Calculated properties

| formula | space group | case | functional | remark | result | expt. |
|---|---|---|---|---|---|---|
| intermetallic MgYIr<sub>4</sub> | F-43m, No. 216 | - | mBEEF | - | electronic density of states near the Fermi level (within about 0.2 eV) 0.872 states/eV per atom | - |
| silver tin antimonide (Ag<sub>5</sub>SnSb) | P4/mmm, No. 123 | - | DFT (PBEsol) | - | cell volume per atom 20 Å3/atom | - |
| Cd4SnTe5 | Immm | - | rVV10 | - | electronic density of states near the Fermi level (within about 0.2 eV) 0.200 states/eV per atom | - |
| Al<sub>2</sub>S<sub>2</sub>Te | I4<sub>1</sub>md, No. 109 | - | revM06 | - | calculated bandgap 5.2 eV | - |
| VSi2C3 | P3m1 | - | HSE06 hybrid DFT | - | cell volume per atom 11 Å3/atom | - |
| Zn3CoN | P4/mmm | -2% uniaxial strain along [001] | r2SCAN meta-GGA | - | average transverse strain 0.707 % | - |
| SnGe<sub>4</sub>Si | Imm2, No. 44 | - | HSE06 hybrid DFT | - | longest Sn–X distance (X = first-shell neighbor) 2.602 angstrom | - |
| Mo3Pd | Pm-3n | - | DFT (PBEsol) | - | electronic density of states near the Fermi level (within about 0.2 eV) 0.966 states/eV per atom; Voigt–Reuss–Hill shear modulus 88.69 GPa; VRH-averaged elastic modulus E 239.8 GPa; stiffness matrix element C11 496.0 GPa; stiffness matrix element C12 156.5 GPa; stiffness matrix element C44 55.63 GPa | - |
| Pd<sub>8</sub>TeS | P-4, No. 81 | under biaxial strain of -0.8% in the (001) plane | r2SCAN meta-GGA | - | out-of-plane strain normal to (001) 1.206 % | - |
| In<sub>2</sub>Ga<sub>2</sub>S<sub>5</sub>Se | C2, No. 5 | uniaxial [100] strain of -3% | SCAN0 | - | calculated bandgap 2.0 eV | - |
| intermetallic HfPtNi<sub>2</sub> | P4/mmm, No. 123 | - | MS2 | - | electronic density of states near the Fermi level (within about 0.2 eV) 0.248 states/eV per atom; Fermi velocity averaged over the Fermi surface 2.713 10⁵ m/s | - |
| rubidium sodium tantalum oxide (Rb<sub>2</sub>NaTa<sub>3</sub>O<sub>9</sub>) | P-3m1, No. 164 | - | optB86b-vdW | - | CBM effective mass 0.40 m_0 | - |
| intermetallic BaPt<sub>2</sub>Au<sub>4</sub> | I4/mmm, No. 139 | - | DFT (PBEsol) | - | electronic density of states near the Fermi level (within about 0.2 eV) 0.423 states/eV per atom; Voigt–Reuss–Hill shear modulus 39.05 GPa; VRH-averaged elastic modulus E 107.2 GPa; stiffness matrix element C11 180.3 GPa; stiffness matrix element C12 140.8 GPa; stiffness matrix element C13 95.72 GPa | - |
| cadmium niobium sulfide (Cd<sub>2</sub>Nb<sub>2</sub>S<sub>7</sub>) | C2/m, No. 12 | - | HSE06 hybrid DFT | - | cell volume per atom 27 Å3/atom | - |
| NaBaAgSnTeS<sub>3</sub> | P1, No. 1 | - | r2SCAN meta-GGA | - | m<sub>h</sub>* (harmonic average over directions) 0.948 m_0; Γ-point frequency of the computational cell's topmost phonon branch 344.2 cm⁻¹ | - |
| barium platinate | P6<sub>3</sub>mc, No. 186 | - | r2SCAN meta-GGA | - | average high-frequency dielectric constant 4.690; directionally averaged long-wavelength refractive index 2.166; signed birefringence (n<sub>ε</sub> − n<sub>ω</sub>) 0.553 | - |
| hafnium tin oxide (HfSn<sub>2</sub>O<sub>6</sub>) | P-31m, No. 162 | uniaxial [0001] strain of -1.2% | PET-MAD-S 1.6+D3(BJ) (machine-learned potential) | without LO-TO splitting | highest optical phonon frequency at Γ 743 cm⁻¹ | - |
| K<sub>2</sub>SiP<sub>2</sub> | Ibam, No. 72 | - | r2SCAN+D3(BJ) | - | ΔE<sub>f</sub> -0.6 eV/atom | - |
| intermetallic Sr<sub>2</sub>GaAl<sub>7</sub> | P-4m2, No. 115 | - | HSE06 hybrid DFT | doubtful: it includes the strain energy of another functional's geometry | ΔE<sub>f</sub> -0.3 eV/atom | - |
| aluminum nitride | F-43m, No. 216 | (001) in-plane biaxial strain of +2%, no out-of-plane cell relaxation | GW (G0W0 from PBE) | - | calculated minimum direct band gap 5.192 eV | AlN (F-43m): smallest direct gap = 5.93 eV (film, spectroscopic ellipsometry) |
| Rh5Zn | P4/mmm | +1.6% biaxial strain in the (001) plane | r2SCAN meta-GGA | - | lowest q = 0 optical phonon frequency ν<sub>opt</sub> (minus sign if imaginary) 91.54 cm⁻¹ | - |
| Zn4STe3 | Amm2 | - | PET-OMAD-S (machine-learned potential) | - | cell volume per atom 26 Å3/atom | - |
| Zn<sub>2</sub>SSe | P3m1, No. 156 | (0001) in-plane biaxial strain of +1%, no out-of-plane cell relaxation | HSE06 hybrid DFT | - | calculated minimum direct band gap 2.629 eV | - |
| InSiTe<sub>2</sub>S | C2, No. 5 | under 0.5 GPa pressure | r2SCAN+D3(BJ) | - | lattice constant a 6.801 angstrom; b-axis length 11.67 angstrom; cell length c 7.002 angstrom; theoretical density 5.145 g/cc; average distance from each atom to its closest neighbor 2.403 angstrom; distance from tellurium to the closest atom in its first coordination shell 2.509 angstrom | - |
| Al<sub>7</sub>As<sub>2</sub>Sb<sub>5</sub> | R3m, No. 160 | uniaxial [11-20] strain of -1% | HSE06 hybrid DFT | - | lowest q = 0 optical phonon frequency ν<sub>opt</sub> (minus sign if imaginary) 33.26 cm⁻¹ | - |
| intermetallic ZrAuPb | P-6m2, No. 187 | cell parameters taken from ZrAuGa | PET-OMAD-S (machine-learned potential) | - | Γ-point frequency of the computational cell's topmost phonon branch 241.4 cm⁻¹ | - |
| ilmenite-type zinc metastannate | R-3, No. 148 | - | DFT (PBEsol) | - | average high-frequency dielectric constant 4.854; directionally averaged long-wavelength refractive index 2.203; signed birefringence (n<sub>ε</sub> − n<sub>ω</sub>) -0.072 | - |
| V2Co3 | I4/mmm | at 16 GPa | MS-B86bl | - | electronic density of states near the Fermi level (within about 0.2 eV) 0.741 states/eV per atom; DOS spin polarization near E<sub>F</sub> -9.39 %; maximum local spin moment 1.303 Bohr magnetons | - |
| intermetallic Mn<sub>5</sub>Ga | Cmmm, No. 65 | - | DFT (PBEsol) | - | lattice constant a 3.817 angstrom; b-axis length 9.154 angstrom; cell length c 3.816 angstrom; theoretical density 8.578 g/cc; average distance from each atom to its closest neighbor 2.384 angstrom | - |
| niobium vanadium oxide (NbVO<sub>5</sub>) | Ama2, No. 40 | - | r2SCAN+D3(BJ)-ATM | - | lowest q = 0 optical phonon frequency ν<sub>opt</sub> (minus sign if imaginary) -51.22 cm⁻¹; average high-frequency dielectric constant 3.405; directionally averaged long-wavelength refractive index 1.845 | - |
| Ag2HgGeSe2Te2 | Fmm2 | - | DFT (PBEsol) | - | bulk modulus 50 GPa | - |
| barium lanthanum silicide (BaLaSi<sub>2</sub>) | Cmcm, No. 63 | - | r2SCAN meta-GGA | - | lattice constant a 4.667 angstrom; b-axis length 14.85 angstrom; cell length c 6.753 angstrom; theoretical density 4.719 g/cc; average distance from each atom to its closest neighbor 2.881 angstrom | - |